Simulation summary

TaPt3 (P21/m) | r2SCAN0 | volume 15.3 Å³ per atom; vs measured: volume 15.35 Å³/atom (diffraction)